At the GGA-PBEsol level, BaSr2O3 (P-3m1) (-2% uniaxial strain along [0001]) shows an a of 3.728 Å, a cell parameter along the c axis of 8.948 Å, a ρ of 5.558 g/cm³, a mean nearest-neighbor separation of 2.602 Å, a shortest Ba–neighbor distance in the first coordination shell of 2.690 Å and a first-shell Ba bond distance (max.) of 2.690 Å.
At the GGA-PBE level, Sm2Co3Ge (P63/mmc) shows an a of 5.325 Å and a cell parameter along the c axis of 7.981 Å.
At the r2SCAN meta-GGA level, Zr4Al3C6 (P63/mmc) (-1% uniaxial strain along [11-20]) shows an a of 3.345 Å, a cell parameter along the c axis of 33.10 Å, a ρ of 5.395 g/cm³, a mean nearest-neighbor separation of 2.162 Å, a shortest Al–neighbor distance in the first coordination shell of 1.925 Å and a first-shell Al bond distance (max.) of 2.053 Å.
At the r2SCAN meta-GGA level, LaY5Al2O12 (#8) shows an a of 11.24 Å, a b-axis lattice constant of 8.844 Å, a cell parameter along the c axis of 5.407 Å, a ρ of 5.123 g/cm³, a mean nearest-neighbor separation of 1.995 Å and a conventional unit-cell parameter β of 90.38 deg.
According to GGA-PBEsol, SrAl2ZrO6 (#123) has an a of 3.679 Å, a cell parameter along the c axis of 7.378 Å, a ρ of 5.467 g/cm³ and a mean nearest-neighbor separation of 1.978 Å.
At the GGA-PBE level, ZrTa2Ni3Si6 (#71) shows an a of 5.110 Å, a b-axis lattice constant of 7.576 Å and a cell parameter along the c axis of 17.01 Å.
At the GGA-PBEsol level, Ga2AsSb (R3m) shows an a of 4.169 Å, a cell parameter along the c axis of 40.82 Å, a ρ of 5.449 g/cm³ and a mean nearest-neighbor separation of 2.515 Å.
According to GGA-PBE, WAg (#221) (pressurized to 2 GPa) has an a of 3.203 Å, a ρ of 14.73 g/cm³, a mean nearest-neighbor separation of 2.774 Å, a shortest W–neighbor distance in the first coordination shell of 2.774 Å, a first-shell W bond distance (max.) of 2.774 Å and a ΔV/V of -0.962 %.
At the GGA-PBEsol level, KNaTaNbO6 (#47) (-2.4% (100) biaxial strain) shows an a of 4.001 Å, a b-axis lattice constant of 5.475 Å, a cell parameter along the c axis of 5.477 Å, a ρ of 5.978 g/cm³, a mean nearest-neighbor separation of 2.108 Å and a shortest Ta–neighbor distance in the first coordination shell of 1.940 Å.
At the r2SCAN meta-GGA level, Mg3FeSi2O8 (#26) (+1.5% uniaxial deformation along [010]) shows an a of 5.998 Å, a b-axis lattice constant of 4.821 Å, a cell parameter along the c axis of 10.18 Å, a ρ of 3.529 g/cm³, a mean nearest-neighbor separation of 1.757 Å and a shortest Mg–neighbor distance in the first coordination shell of 2.052 Å.
According to PBE+D3(BJ), Mo3ReS8 (#25) (-1% (010) biaxial strain) has an a of 3.102 Å, a b-axis lattice constant of 12.10 Å, a cell parameter along the c axis of 5.395 Å, a ρ of 5.989 g/cm³, a mean nearest-neighbor separation of 2.388 Å and a shortest Mo–neighbor distance in the first coordination shell of 2.391 Å.
According to GGA-PBEsol, Al3GaSb4 (P-43m) has an a of 6.149 Å, a ρ of 4.555 g/cm³, a mean nearest-neighbor separation of 2.659 Å, a shortest Ga–neighbor distance in the first coordination shell of 2.655 Å and a first-shell Ga bond distance (max.) of 2.655 Å.
According to GGA-PBEsol, Cu3TaAs2I2 (#35) has an a of 8.070 Å, a b-axis lattice constant of 8.157 Å, a cell parameter along the c axis of 5.800 Å, a ρ of 6.744 g/cm³, a mean nearest-neighbor separation of 2.449 Å and a shortest Cu–neighbor distance in the first coordination shell of 2.376 Å.
According to GGA-PBE, Ba3HfTi2O9 (Cmmm) has an a of 5.774 Å, a b-axis lattice constant of 17.32 Å, a cell parameter along the c axis of 4.108 Å, a ρ of 6.711 g/cm³ and a mean nearest-neighbor separation of 2.178 Å.
At the PBE+D3(BJ) level, Zn2PBr (#160) (+1% (0001) biaxial strain) shows an a of 4.025 Å, a cell parameter along the c axis of 20.24 Å, a ρ of 4.239 g/cm³, a mean nearest-neighbor separation of 2.370 Å, a shortest Br–neighbor distance in the first coordination shell of 2.650 Å and a first-shell Br bond distance (max.) of 2.650 Å.
At the GGA-PBEsol level, γ-TiCu shows an a of 3.077 Å, a cell parameter along the c axis of 5.843 Å, a ρ of 6.690 g/cm³ and a mean nearest-neighbor separation of 2.566 Å. As measured, it has a = 3.13, c = 5.91 Å (γ, tetragonal, X-ray powder diffraction). As measured, TiCu (amorphous) has a density of 6.25 g/cm³.
According to GGA-PBEsol, Zn4Se2STe (#6) has an a of 6.938 Å, a b-axis lattice constant of 4.015 Å, a cell parameter along the c axis of 6.942 Å, a ρ of 5.270 g/cm³, a mean nearest-neighbor separation of 2.408 Å and a conventional unit-cell parameter β of 109.3 deg.
At the GGA-PBEsol level, wurtzite-derived MgGeN2 (+1% (001) biaxial strain) shows an a of 5.554 Å, a b-axis lattice constant of 6.686 Å, a cell parameter along the c axis of 5.140 Å, a ρ of 4.348 g/cm³, a mean nearest-neighbor separation of 1.921 Å and a shortest N–neighbor distance in the first coordination shell of 1.858 Å. Measurements on MgGeN2 (wurtzite-derived orthorhombic, Pna21) find a = 5.494, b = 6.611, c = 5.166 Å (powder, on the paper's own axes). Measurements on unstrained MgGeN2 (Pna21) find a density of 4.41 g/cm³ (X-ray density, X-ray powder diffraction).
At the GGA-PBEsol level, PbSrFeBiO6 (#216) (pressurized to 3 GPa) (remark: not the ground state) shows an a of 8.067 Å, a ρ of 8.297 g/cm³, a mean nearest-neighbor separation of 2.086 Å, a shortest Sr–neighbor distance in the first coordination shell of 2.857 Å, a first-shell Sr bond distance (max.) of 2.857 Å and a ΔV/V of -2.233 %.
At the GGA-PBEsol level, ordered Mg0.25Zn0.75O (#8) (pressurized to 5 GPa) shows an a of 11.66 Å, a b-axis lattice constant of 3.223 Å, a cell parameter along the c axis of 5.548 Å, a ρ of 5.150 g/cm³ and a mean nearest-neighbor separation of 1.947 Å.
According to PBE+D3(BJ), 1T-HfSe2 (P-3m1) (-1.5% biaxial strain in the (0001) plane) has an a of 3.658 Å, a cell parameter along the c axis of 6.115 Å, a ρ of 7.886 g/cm³, a mean nearest-neighbor separation of 2.655 Å, a shortest Hf–neighbor distance in the first coordination shell of 2.655 Å and a first-shell Hf bond distance (max.) of 2.655 Å. Measurements on unstrained HfSe2 (P-3m1) find a = 3.75, c = 6.16 Å (X-ray diffraction) and a density of 7.46 g/cm³.
At the GGA-PBEsol level, TiHfCN (#8) shows an a of 13.67 Å, a b-axis lattice constant of 3.116 Å, a cell parameter along the c axis of 6.224 Å, a ρ of 9.742 g/cm³, a mean nearest-neighbor separation of 2.167 Å and a conventional unit-cell parameter β of 103.2 deg.
According to PBE+U, CrMnV2O8 (C2/m) has an a of 9.953 Å, a b-axis lattice constant of 8.902 Å, a cell parameter along the c axis of 7.101 Å and a conventional unit-cell parameter β of 107.6 deg.
According to r2SCAN meta-GGA, RuPtInSb (#8) (+2.4% (001) biaxial strain) has an a of 13.27 Å, a b-axis lattice constant of 4.381 Å, a cell parameter along the c axis of 5.506 Å, a ρ of 11.11 g/cm³, a mean nearest-neighbor separation of 2.694 Å and a shortest In–neighbor distance in the first coordination shell of 2.710 Å.